First-principles data

| formula | symmetry | method | volume [Å³ per atom] | experimental value |
|---|---|---|---|---|
| RuSe2 | P42/mnm | PBEsol | 19.8 | RuSe2 (Pa-3): volume = 17.41 Å³/atom (diffraction) |
| TlCdFI2 | P21/m | rVV10 | 31.3 | - |